Na$_{6}$CuPd$_{2}$O$_{6}$ [Immm, No. 71] by r2SCAN (remark: the magnetic order is undecided) -> maximum local moment m$_{max}$ 0.60 μ_B, μ_0M_s 0.06 T, energy of the lowest non-ferromagnetic order relative to the ferromagnetic state 0.0 meV per magnetic atom
O'3-NaNiO$_{2}$ by HSE06 -> maximum local moment m$_{max}$ 0.87 μ_B, μ_0M_s 0.30 T, energy of the lowest non-ferromagnetic order relative to the ferromagnetic state 0.0 meV per magnetic atom [measured: ordered moment = 1 μB (monoclinic Jahn-Teller distorted layered structure, powder, for Ni, neutron diffraction)]
NdZrAs [P4/nmm, No. 129] by r2SCAN (remark: 4f moments left out) -> maximum local moment m$_{max}$ 0.19 μ_B, μ_0M_s 0.09 T, absolute value of the spin polarization at E$_{F}$ 13 %, energy of the lowest non-ferromagnetic order relative to the ferromagnetic state 6 meV per magnetic atom
KFeF$_{4}$ [R$\bar{3}$m, No. 166] by r2SCAN -> maximum local moment m$_{max}$ 4.00 μ_B, μ_0M_s 0.21 T, energy of the lowest non-ferromagnetic order relative to the ferromagnetic state -115.5 meV per magnetic atom